Calculated properties

Within PBE, C1 Ca1 N2 in R-3m, No. 166 is found to have a volume of 15 Å³ per atom. Measurements on it find a volume of 14.54 Å³/atom (diffraction).

Within PBE, Na2 Pt1 Sb2 in Cmcm, No. 63 (no spin) is found to have a volume of 27 Å³ per atom.

Within r2SCAN, Be3 Cu1 Mn1 Zr1 in R3m, No. 160 is found to have a volume of 12 Å³ per atom.

Within HSEsol, olivine-type MgAl2S4 is found to have a volume of 19 Å³ per atom. Experimentally, it has a volume of 19.10 Å³/atom (diffraction).

KPbPS4 in Pnma was studied in r²SCAN+rVV10, where its volume equals 26 Å³ per atom. Experiment gives it a volume of 26.24 Å³/atom (diffraction).

Li1 Nb1 Ni1 O4 in C2/m, No. 12 was studied in r²SCAN+U, where its volume equals 11 Å³ per atom.

CuGe4P3 in Pc was studied in r2SCAN, where its volume equals 20 Å³ per atom.

NaCaF3 in P63/mmc was studied in HSE06, where its volume equals 17 Å³ per atom.

F5 Na1 V2 in Imm2, No. 44 was studied in r²SCAN+U, where its volume equals 13 Å³ per atom.

Ba1 Mn2 O5 Sm1 in P4/mmm, No. 123 was studied in HSE06, where its volume equals 13 Å³ per atom.

infinite-layer CaCuO2 was studied in r2SCAN, where its volume equals 12 Å³ per atom.

Within r²SCAN+rVV10, Nb2 Pd1 S5 in C2/m, No. 12 is found to have a volume of 19 Å³ per atom.

Within r2SCAN, C4 N3 Na1 in Pmmn, No. 59 is found to have a volume of 17 Å³ per atom.

Fr2CdPbPo4 in C2 was studied in r²SCAN+rVV10, where its volume equals 45 Å³ per atom.

Ca5MnO6 in C2/m was studied in r²SCAN+U, where its volume equals 13 Å³ per atom.

Within r2SCAN, Au1 Ca1 N1 Sr1 in Cmcm, No. 63 is found to have a volume of 22 Å³ per atom.